Simulation summary

| Compound | Symmetry | observed | Functional | Result |
|---|---|---|---|---|
| strontium magnesium fluoride | No. 36 | - | r²SCAN, harmonic | lowest optical phonon at Γ (negative if imaginary) by r2SCAN 61 cm⁻¹; highest phonon at Γ without the LO shift by r2SCAN 518 cm⁻¹; lowest phonon among the waves that double the cell (negative if imaginary) by r2SCAN -16 cm⁻¹; most imaginary phonon (negative, or 0 if there is none) by r2SCAN -16 cm⁻¹; top of the phonon spectrum by r2SCAN 574 cm⁻¹ |
| gallium arsenate | No. 82 | - | r2SCAN | highest vibration at Γ, without the longitudinal shift 921 cm⁻¹; frequency of the strongest Raman line 399 cm⁻¹; scattering efficiency of the strongest Raman line above 50 cm⁻¹ 198.1 10⁻⁹ per cm and steradian; scattering efficiency of all the Raman lines above 50 cm⁻¹, longitudinal ones aside 317.2 10⁻⁹ per cm and steradian; share of the strongest Raman line in the area of all above 50 cm⁻¹, longitudinal ones aside 62 % |
| Mg3Rh4As | No. 229 | - | r2SCAN | net magnetic moment 0.00 μB per atom |
| KTaMo2O9 | No. 8 | - | r2SCAN | electronic permittivity 4.48; lowest optical vibration 55 cm⁻¹; highest vibration at Γ, with the longitudinal shift 972 cm⁻¹; largest principal refractive index 2.20; largest principal Born charge of Ta 10.32 e |
| NaBi3O4Cl2 | No. 38 | NaBi3O4Cl2 (alloy, I4/mmm): band gap = 3.04 eV (UV-vis diffuse reflectance) | HSE06 | calculated band gap 3.54 eV |
| Pt7Cu2AgAlO2 | R3m | - | r²SCAN+rVV10 | highest plasma frequency of any direction 6.48 eV; difference between the highest and the lowest plasma frequency 6.06 eV |
| RhAsTe | P213 | - | r²SCAN+rVV10 | density-of-states mass of the electrons 4.56 mₑ; electron mass in the lightest direction 1.42 mₑ; electron mass in the heaviest direction 1.42 mₑ; electrons' distance to the next band at their edge 0.13 eV; density-of-states mass of the holes 1.67 mₑ; hole mass in the lightest direction 0.31 mₑ |
| Cu2BeSiSe4 | No. 82 | - | HSE06 | calculated band gap 2.44 eV |